formula  space group  case  method  result  lab value
Al₃B₅As₈  Pm, monoclinic  -  PBE+D3(BJ)  volume 16 Å³ per atom  -
Na5LiF6  C2/m  -0.5% uniaxial strain along [100]  PBE  lattice constant a 16.83 Å; lattice constant b 3.258 Å; lattice constant c 5.646 Å; density 2.681 g/cm³; mean distance to the nearest neighbour 2.258 Å; shortest distance from F to its first shell of neighbours 2.186 Å  -
cubic BaTiO3  Pm-3m  +1.5% biaxial strain in the (001) plane  PET-MAD-S 1.6 (machine-learned potential)  volume 13 Å³ per atom  unstrained BaTiO3 (Pm-3m): volume 12.87 Å³/atom (diffraction)
ordered W₀.₇₅Mo₀.₂₅S₂  Imm2, orthorhombic  uniaxially strained by -4.5% along [100], zero transverse strain  PET-MAD-S 1.6+D3(BJ) (machine-learned potential)  energy relative to the unstrained cell 31.20 meV/atom; uniaxial stress, positive in tension -12.66 GPa  -
MnSb₂O₆ (manganese(II) antimonate)  P321, trigonal  -  PBE+U  largest spin moment on one atom 4.630 μB  ordered moment 4.6 μB (for Mn, at 2.6 K, by neutron diffraction, on a powder)
TaNbVC2  R3m  +2.25% uniaxial strain along [0001]  r2SCAN  mean transverse strain -0.593 %  -
V₂WCrN₂  P4mm, tetragonal  -  PET-OMat-S (machine-learned potential)  volume 11 Å³ per atom  -
InGa₂SbAs₂  P3m1, trigonal  -  SevenNet-l3i5 (machine-learned potential)  volume 28 Å³ per atom  -